Calculated properties

Q: What does mBEEF give for CsCl-type YAg?
A: The density of states within about 0.2 eV of the Fermi level is 0.596 states/eV per atom, the mean Fermi velocity is 6.128 10⁵ m/s, the Drude plasma energy (mean over directions) is 5.125 eV and the resistivity times mean free path, ρλ (mean over directions) is 12.44 10⁻¹⁶ Ω m².

Task: estimate the DD-RSH-CAM result for rock-salt quicklime (No. 225) (+1.5% shear strain between [110] and [001]).
Answer: computed smallest direct gap 7.385 eV
Measurements on unstrained CaO (NaCl type, Fm-3m) find a smallest direct gap of 6.88 eV (single crystal, 2 K, direct gap at X point).

Task: estimate the GGA-PBEsol result for LiAlC (F-43m).
Answer: formation energy -0.14 eV/atom

Q: What does r²SCAN+SOC give for Ta4CN (P-3m1)?
A: The formation energy is -0.84 eV/atom.

Q: What does r²SCAN give for Li2MgSiSe3S (P1) (remark: doubtful)?
A: The electron effective mass is 0.49 m_e.

Task: estimate the rVV10 result for PdGa2S4 (No. 12).
Answer: density of states within about 0.2 eV of the Fermi level 0.460 states/eV per atom, shear modulus (Hill average) 11.82 GPa, Young's modulus (Hill average) 32.56 GPa and Poisson's ratio (Hill average) 0.377

Task: estimate the r²SCAN result for Ag4Si (No. 229).
Answer: volume 20.0 Å³/atom

Task: estimate the r²SCAN result for ZrTiIr (No. 74).
Answer: volume 17.5 Å³/atom

Task: estimate the SevenNet-0 (machine-learned potential) result for Sc2Zr2Ag (No. 139) (remark: without LO-TO splitting).
Answer: highest zone-center phonon 157 cm-1

Q: What does GGA-PBEsol give for chalcopyrite copper indium diselenide (at 1 GPa) (remark: without LO-TO splitting)?
A: The highest zone-center phonon is 217 cm-1.
When CuInSe2 (I-42d) at ambient pressure is measured, the highest zone-centre phonon is 212 cm⁻¹ (unpolarised far-infrared reflectivity).

Task: estimate the HSE result for half-Heusler TiIrAs (at 8 GPa).
Answer: computed smallest direct gap 1.988 eV

Task: estimate the r²SCAN result for ZrIrP (No. 216).
Answer: density 9.593 g/cm³, mean distance to the nearest neighbour 2.605 Å, lattice constant a 6.016 Å and mean distance from the P site to its 4 nearest neighbours 2.605 Å

Task: estimate the GGA-PBEsol result for PdCoO2 delafossite (at 5 GPa).
Answer: density of states within about 0.2 eV of the Fermi level 0.149 states/eV per atom, Drude plasma energy (mean over directions) 3.675 eV, Drude plasma energy (in the basal plane) 4.496 eV, resistivity times mean free path, ρλ (mean over directions) 22.30 10⁻¹⁶ Ω m², resistivity times mean free path, ρλ (in the basal plane) 14.91 10⁻¹⁶ Ω m² and mean Fermi velocity 5.531 10⁵ m/s
In experiments on PdCoO2 (R-3m) at ambient pressure, the plasma energy is 4.09 eV (single crystal, in the basal plane, Drude fit to the optical conductivity).

Q: What does r²SCAN give for Sr3CaO4 (No. 221) (+0.5% uniaxial strain along [001])?
A: The lowest optical phonon at the zone centre (negative if imaginary) is 88.03 cm⁻¹.

Q: What does r²SCAN give for TaPtNi2 (No. 139)?
A: The density is 15.41 g/cm³, the mean distance to the nearest neighbour is 2.654 Å, the lattice constant a is 3.773 Å, the lattice constant c is 7.469 Å and the mean distance from the Pt site to its 12 nearest neighbours is 2.659 Å.

Task: estimate the MACE-MPA-0 (machine-learned potential) result for Hf2Au3 (P4/nmm) (on the lattice of Ti2Au3).
Answer: lowest optical phonon at the zone centre (negative if imaginary) 51.14 cm⁻¹

Q: What does SOGGA give for A15 trichromium silicide?
A: The density of states within about 0.2 eV of the Fermi level is 0.662 states/eV per atom.

Task: estimate the GGA-PBEsol result for 27R-SiC (R3m) (+2% uniaxial strain along [0001]).
Answer: energy relative to the unstrained cell 6.708 meV/atom and uniaxial stress, positive in tension 10.29 GPa

Q: What does GGA-PBEsol give for ReNi5 (No. 189)?
A: The volume is 11.0 Å³/atom.

Task: estimate the SG4 result for Zn2SnSeS3 (Cm).
Answer: volume 22.5 Å³/atom

Task: estimate the GGA-PBEsol result for In2GaAl2P5 (No. 119).
Answer: long-wavelength refractive index (mean over directions) 3.143

Q: What does GGA-PBEsol give for Ga2Al3As5 (Cm)?
A: The hole mass (harmonic mean over directions) is 0.171 m_e, the shear modulus (Hill average) is 40.16 GPa, the Young's modulus (Hill average) is 101.5 GPa, the Poisson's ratio (Hill average) is 0.264 and the Vickers hardness (empirical estimate) is 6.063 GPa.

Task: estimate the MACE-MPA-0 (machine-learned potential) result for Mo4ZnC2P (No. 187).
Answer: elastic constant C44 119.8 GPa, Poisson's ratio (Hill average) 0.302, longitudinal speed of sound in a polycrystal 6.335 km/s, transverse speed of sound in a polycrystal 3.376 km/s and elastic Debye temperature 482.6 K

Task: estimate the PET-OMat-S+D3(BJ) (machine-learned potential) result for ZrSn2S5Se (No. 156) (+0.8% biaxial strain in the (0001) plane).
Answer: energy relative to the unstrained cell 1.348 meV/atom and mean in-plane stress, positive in tension 1.176 GPa